Measurements on ZnBa2O3 (C2/c) find a volume of 17.36 Å³/atom (diffraction). When ZnBa2O3 [Immm] is calculated with DFT-LDA, the cell volume per atom is 17 Å³ per atom.
We ran HSE06 hybrid DFT on InAgNiAu [F222] and found that its theoretical energy band gap is 0.0 eV.
When NaLa2AgTe4 [P2/m] is calculated with MACE-MPA-0 (machine-learned potential), the isotropic shear modulus μ (Hill approximation) is 9.22 GPa, the Young's modulus (Voigt–Reuss–Hill average) is 25.05 GPa, the ν (Hill average) is 0.359, the polycrystalline longitudinal sound velocity is 2.717 km/s, the transverse wave speed c_T in a polycrystalline solid is 1.274 km/s and the θ_D from the mean sound velocity is 132.3 K.
When WGe2 (tungsten digermanide) [I4/mmm] is calculated with PET-MAD-S 1.6 (machine-learned potential), the cell volume per atom is 15 Å³ per atom.
We ran MACE-MPA-0 (machine-learned potential) on ordered In0.25Ga0.75Sb0.75As0.25 [Pmm2] (uniaxially strained by +1.5% along [100], zero transverse strain) and found that its energy difference ΔE with respect to the unstrained lattice is 1.647 meV per atom and its uniaxial normal stress (compression negative) is 1.175 GPa.
When Ta2CB [P-6m2] is calculated with HSE03, the density of states N(E) averaged over approximately E_F ± 0.2 eV is 0.221 states/eV per atom and the mean Fermi speed is 6.556 10⁵ m/s.
When Ca2BeO3 [Imm2] is calculated with MACE-MPA-0 (machine-learned potential) (remark: doubtful), the enthalpy of formation is -2.7 eV per atom.
We ran WC on NbHf3C4 [P4/mmm] (lattice fixed to that of Hf3ZrC4) and found that its theoretical energy band gap is 0.0 eV.
When KInMo2O8 (Pnma) is measured, the volume is 15.81 Å³/atom (diffraction). When KInMo2O8 [P-3m1] is calculated with rMS-RPBEl, the cell volume per atom is 20 Å³ per atom.
We ran r2SCAN+SOC on Ga2AgZr [P4/mmm] and found that its density of states N(E) averaged over approximately E_F ± 0.2 eV is 0.330 states/eV per atom.
We ran r2SCAN-L on SnHfSe2Te2 [P-3m1] and found that its density of states N(E) averaged over approximately E_F ± 0.2 eV is 0.142 states/eV per atom.
Measurements on MgV2O4 (Fd-3m) find a volume of 10.66 Å³/atom (diffraction). We ran DFT (PBEsol) on spinel MgV2O4 [Fd-3m] (remark: not the ground state) and found that its cell volume per atom is 10 Å³ per atom.
We ran DFT (PBEsol) on MgMnIn2F6 [Fm-3m] and found that its theoretical energy band gap is 2.0 eV.
We ran HSE06+D3(BJ) on TiHf2Te6 [P-3m1] (+2% biaxial (0001) strain at constant perpendicular cell length) and found that its theoretical energy band gap is 0.0 eV.
Measurements on unstrained ZnSe0.5Te0.5 (alloy, F-43m) find a band gap of 2.3 eV. When ordered ZnSe0.5Te0.5 [P-4m2] (+1.5% uniaxial strain parallel to [001]) is calculated with DFT-LDA, the theoretical energy band gap is 0.9 eV.
When BiIn6Sb2Te2Se [C2/m] is calculated with PET-MAD-S 1.6 (machine-learned potential), the θ_D from the mean sound velocity is 208.4 K.
We ran DFT (PBEsol) on PdBa2Ge [Amm2] and found that its density of states N(E) averaged over approximately E_F ± 0.2 eV is 0.556 states/eV per atom, its mean Fermi speed is 3.182 10⁵ m/s, its direction-averaged Drude plasma frequency is 2.204 eV and its mean ρ_0 × λ over crystal directions is 37.36 10⁻¹⁶ Ω m².
As measured, unstrained Ru3Nb (phase not stated) has a band gap of 0 eV (a metal, no gap). We ran HISS on Ru3Nb [P63/mmc] (lattice fixed to that of WRu3) and found that its theoretical energy band gap is 0.0 eV.
We ran PBEsol+SOC on Ti2N (dititanium nitride) [R-3m] (at a pressure of 8 GPa) and found that its theoretical energy band gap is 0.0 eV.
We ran rVV10 on MoVSe4 [P-6m2] and found that its max. atomic spin moment m_s is 0.933 μB.
When Co2Nb [Immm] is calculated with optB88-vdW, the magnetic moment is 0.5 μB per atom.
When Ba4BiP3O10 [P1] is calculated with DFT (PBEsol), the ρ is 5.419 g/cm^3, the nearest-neighbor distance averaged over all atoms is 1.894 Å, the lattice constant b is 7.191 Å, the unit cell dimension c is 7.294 Å and the first-shell ⟨d⟩ at the P site is 1.787 Å.
We ran DFT-LDA on GaAg2BSeS3 [P1] and found that its cell volume per atom is 18 Å³ per atom.
We ran N12 on ordered Mg0.2Hg0.8S0.2Te0.8 [I-4m2] ((001) plane strained biaxially by +0.75%) and found that its energy difference ΔE with respect to the unstrained lattice is 0.399 meV per atom and its ⟨σ_∥⟩ (tension positive) is 0.292 GPa.
When W2TaMo2N5 [P3m1] is calculated with DFT (PBEsol), the bulk modulus K is 380 GPa.
We ran PET-OMat-S (machine-learned potential) on CrCoNi3 [Cm] and found that its isotropic shear modulus μ (Hill approximation) is 105.0 GPa, its Young's modulus (Voigt–Reuss–Hill average) is 264.7 GPa, its max. Γ phonon freq. (computed cell) is 276.1 1/cm, its CrCo4–CrNi4 mixing energy (I4/m endmembers as reference) is 15.34 meV per atom, its ν (Hill average) is 0.260 and its polycrystalline longitudinal sound velocity is 6.066 km/s.
When AlNbO4 (aluminum niobate) [Cmmm] (-1.5% uniaxial strain parallel to [100]) is calculated with DFT (PBEsol) (remark: without LO-TO splitting), the highest phonon wavenumber at q = 0 (without LO–TO splitting) is 850 1/cm.
We ran PET-OMat-S (machine-learned potential) on AgPt7 [Fm-3m] and found that its isotropic shear modulus μ (Hill approximation) is 55.48 GPa, its Young's modulus (Voigt–Reuss–Hill average) is 153.7 GPa, its elastic constant C11 is 268.6 GPa, its elastic constant C12 is 201.3 GPa, its elastic constant C44 is 77.62 GPa and its ν (Hill average) is 0.386.
When BeMgSi2As4 [I-4] is calculated with PET-OMAD-S (machine-learned potential), the isotropic shear modulus μ (Hill approximation) is 36.65 GPa, the Young's modulus (Voigt–Reuss–Hill average) is 93.32 GPa, the elastic constant C11 is 102.2 GPa, the elastic constant C12 is 50.99 GPa, the elastic constant C13 is 52.41 GPa and the elastic constant C33 is 101.2 GPa.
We ran PET-MAD-S 1.6 (machine-learned potential) on CsClF2 [Pnnm] and found that its isotropic shear modulus μ (Hill approximation) is 5.86 GPa, its Young's modulus (Voigt–Reuss–Hill average) is 15.26 GPa, its ν (Hill average) is 0.303, its polycrystalline longitudinal sound velocity is 2.519 km/s, its transverse wave speed c_T in a polycrystalline solid is 1.340 km/s and its θ_D from the mean sound velocity is 150.0 K.
When WYO4 [Cmmm] is calculated with PET-OMat-S (machine-learned potential), the cell volume per atom is 14 Å³ per atom.
When ordered SnS0.2Se0.6Te0.2 [R3m] (-1.5% uniaxial strain parallel to [0001]) is calculated with r2SCAN meta-GGA (remark: without LO-TO splitting), the highest phonon wavenumber at q = 0 (without LO–TO splitting) is 196 1/cm.